DFT results

Within PBE, tetragonal AlGeLa [I4₁md] is found to have a volume of 23.7 Å³ per atom. Experiment gives it a volume of 23.23 Å³/atom (diffraction).